Calculated properties

double perovskite Ba2ScTaO6 in Fm-3m was studied in r2SCAN, where its calculated band gap equals 3.62 eV. In experiments on Ba2ScTaO6 (Fm-3m), the band gap is 4.66 eV (powder, diffuse reflectance).